Calculated properties

According to GGA-PBEsol, Si3Ge2Sn (I-4m2, No. 119) has a bulk modulus of 74 GPa.
At the DFT-LDA level, MgNi2 (Pnma, No. 62) (on the lattice of MgPd2) shows a density of states within about 0.4 eV of the Fermi level of 1.615 states/eV per atom and a largest spin moment on one atom of 0.000 μB.
According to r²SCAN, Mn3Pt5 (P4/mmm, No. 123) (remark: not the ground state) has a formation energy of -0.54 eV/atom.
At the HSE06+D3 level, KAg2PCl6 (R3, No. 146) shows a computed band gap of 3.96 eV.
According to PET-OMat-S (machine-learned potential), full-Heusler MnNi2Sb has a formation energy of -0.13 eV/atom.
At the PBEsol+DMFT level, TiFePb (Cmcm) shows a computed band gap of 0.00 eV.
In the lab, unstrained MgSe (rock salt, Fm-3m) shows a refractive index of 2.44 (at 589 nm). At the HSE level, B3 MgSe (-1.5% biaxial strain in the (001) plane) shows an onset of strong absorption (10 per μm) of 4.870 eV, a reflectance at 589 nm of 13.07 %, a refractive index at 589 nm of 2.133, an extinction coefficient at 589 nm of 0.000, a refractive index at 193 nm of 2.984 and an extinction coefficient at 193 nm of 1.621.
At the r²SCAN level, AuAgPd6In4 (P3m1, No. 156) (on the lattice of AuAgCu6In4) shows a density of states within about 0.4 eV of the Fermi level of 0.320 states/eV per atom.
Measurements on FeSe2 (Pnnm) find a volume of 16.58 Å³/atom (diffraction). At the WC level, ferroselite (FeSe2) shows a volume of 16.6 Å³/atom.
At the optPBE-vdW level, FeRuGa (Cm, No. 8) (remark: not the ground state) shows a density of states within about 0.4 eV of the Fermi level of 0.881 states/eV per atom, a spin polarisation near the Fermi level of 1.65 % and a largest spin moment on one atom of 2.242 μB.
At the GGA-PBEsol level, Mg2Cu3ZnS6 (P2/m, No. 10) shows a volume of 15.6 Å³/atom.
At the r²SCAN level, La2MnAlSe6 (Fm-3m, No. 225) shows a volume of 23.9 Å³/atom.